First-principles data

formula & space group & case & functional & remark & cell volume per atom [Å³/atom] & observed \\
\hline
BaCd₂Sb₂ & No. 164 & - & PET-MAD-S 1.6 (machine-learned potential) & - & 33 & - \\
TiW & No. 11 & - & EAM (force field) & - & 17 & - \\
ZnTe & F-43m & -1.6% uniaxial strain along [001] & bond-order (force field) & - & 27 & unstrained ZnTe (F-43m): volume 28.08 Å³/atom (diffraction) \\
stannite Cu2HgGeS4 & I-42m & +2.25% uniaxial strain along [110] & PBEsol & - & 20 & unstrained Cu2HgGeS4 (I-42m): volume 19.84 Å³/atom (diffraction) \\
θ-alumina & - & uniaxial strain ∥ [010]: +4.5% & PBE & - & 10 & unstrained Al2O3 (C2/m): volume 9.37 Å³/atom (diffraction) \\
GeSb₂Se₂Te₂ & No. 160 & under biaxial strain of +0.8% in the (0001) plane & rev-vdW-DF2 & - & 29 & - \\
Zn7S4Se3 & R3m & R3m order with 14% unlike pairs & Stillinger-Weber (force field) & - & 21 & - \\
CdZn4Te5 & I-4m2 & +0.5% uniaxial strain along [001] & bond-order (force field) & - & 29 & - \\
Ga₂SeS & No. 156 & - & PBE+D3(BJ) & - & 23 & - \\
HfW₅N₆ & No. 12 & - & PET-OMat-S (machine-learned potential) & - & 11 & - \\
InB₃N₂As₂ & No. 25 & - & rev-vdW-DF2 & - & 15 & - \\
Ge₂SiC & No. 8 & uniaxial strain ∥ [001]: +1.5% & PET-MAD-S 1.6 (machine-learned potential) & - & 16 & - \\
CoNiTe₂ & No. 164 & uniaxial strain ∥ [0001]: +1% & PBEsol & - & 18 & - \\
4H-silicon carbide & No. 186 & - & LDA & - & 10 & SiC (R3m): volume 10.33 Å³/atom (diffraction) \\
Pr₂PdO₄ & No. 139 & - & PBEsol & doubtful: the cells may be in different spin or electronic states, so their differences needn't come from the stated change & 13 & - \\
CuBiTe2 & R-3m & at 3 GPa & r2SCAN & - & 26 & - \\
InAl₂Sb₃ & No. 44 & - & PBE & - & 32 & - \\
FeO & Fm-3m & -0.5% biaxial strain in the (001) plane & SevenNet-0 (machine-learned potential) & - & 11 & unstrained FeO (Fm-3m): volume 10.12 Å³/atom (298 K, diffraction) \\
AgBeSb & No. 186 & - & LAK & - & 21 & - \\
BaZn2B2 & I4/mmm & - & PBE & - & 17 & - \\
AlBNAs & No. 187 & - & PBE+D3 & - & 17 & - \\
YSc₂InN₄ & No. 139 & uniaxial strain ∥ [100]: +2.25% & optB88-vdW & - & 13 & - \\
GaAlNAs & P3m1 & - & LDA & - & 16 & - \\
RbZn₄As₃ & No. 123 & - & rev-vdW-DF2 & - & 23 & volume 22.52 Å³/atom (200 K, diffraction) \\